DFT results

## K2CdH4 [I4/mmm]
LDA results
volume: 15 Å³ per atom

## Ag1 Li1 Pb2 S3 [#8]
HSE06 results
volume: 24 Å³ per atom

## PtCuPTe2 [Cmc21], -2% biaxial strain in the (100) plane
r2SCAN results
volume: 21 Å³ per atom

## Cd3 Mg4 S1 Se6 [#8]
r2SCAN results
volume: 27 Å³ per atom

## Sr2TaNO3 [Immm], -1.5% biaxial strain in the (001) plane
HSE06 results
volume: 14 Å³ per atom

## Mg1 Pt9 Zr2 [#123], ε_biax = -1% in the (110) plane
HSEsol results
volume: 15 Å³ per atom

## Hf1 P1 Rh1 [#62], ε_biax = -1.5% in the (001) plane
r2SCAN+SOC results
volume: 15 Å³ per atom

## Cu1 In1 Ir1 Ti1 [#216], ε_biax = -1.6% in the (111) plane
r2SCAN results
volume: 15 Å³ per atom

## Al3 Mg2 Rh1 [#166], external pressure of 5 GPa
HSE03 results
volume: 16 Å³ per atom

## Cs2 F6 Ge1 [#225]
PBEsol results
volume: 20 Å³ per atom
observed: volume = 20.18 Å³/atom (diffraction)

## Co5 Fe1 Ga4 [#123], ε_biax = +0.8% in the (100) plane
SevenNet-0 (machine-learned potential) results
volume: 12 Å³ per atom

## Cu1 In1 Te2 [#31], ε_biax = +3% in the (001) plane
HISS results
volume: 31 Å³ per atom
observed: unstrained Cu1 In1 Te2 (I-42d): volume = 29.33 Å³/atom (diffraction)

## MnNi7 [Cmmm]
PBEsol results
volume: 11 Å³ per atom

## Ni1 Ru2 W1 [#123]
HSE06 results
volume: 13 Å³ per atom

## Cd2 N4 V1 W1 [#187]
r2SCAN results
volume: 11 Å³ per atom

## Al3 C2 N1 Ti9 [#164], ε_biax = -2.4% in the (10-10) plane
PBEsol results
volume: 14 Å³ per atom

## ZnMoN2 [P3m1]
r2SCAN results
volume: 10 Å³ per atom

## C2 In4 S1 Sn1 [#187]
r2SCAN results
volume: 18 Å³ per atom

## C7H8N4Te [#4]
rVV10 results
volume: 11 Å³ per atom

## Al1 Mo5 Ti1 [#42], external pressure of 1.5 GPa
HSE12 results
volume: 15 Å³ per atom

## Ti4IrNiAl6 [Imm2]
HISS results
volume: 15 Å³ per atom

## Pt3 Se5 Te3 V1 [#156]
rVV10 results
volume: 24 Å³ per atom

## Ga1 O2 Sb1 Se1 [#99], ε_biax = +0.75% in the (001) plane
PBEsol results
volume: 16 Å³ per atom

## Ge3 S1 Se3 Sn1 [#8]
r2SCAN results
remark: doubtful: it relaxed to a cell whose proportions differ from the given one's by over 8%
volume: 24 Å³ per atom

## Cd8 S3 Se4 Te1 [#123]
PBEsol results
volume: 22 Å³ per atom

## N2 Nb1 Ta1 [#44], ε_biax = +1.6% in the (001) plane
r2SCAN results
volume: 11 Å³ per atom

## P1 S2 [#12]
r2SCAN+D3(BJ) results
volume: 21 Å³ per atom

## Hg1 Mg2 S2 Te1 [#44]
PBEsol results
volume: 26 Å³ per atom

## C4 Co1 Li1 O4 [#215], external pressure of 6 GPa
HSE06 results
volume: 15 Å³ per atom

## Al1 Mo5 [#65], ε_biax = -0.75% in the (010) plane
r2SCAN results
volume: 15 Å³ per atom

## Ag1 Au1 Ga2 Te8 [#2]
PBEsol results
volume: 26 Å³ per atom

## Au2 Ga1 Y4 Zn1 [#166]
PET-OMat-S (machine-learned potential) results
volume: 23 Å³ per atom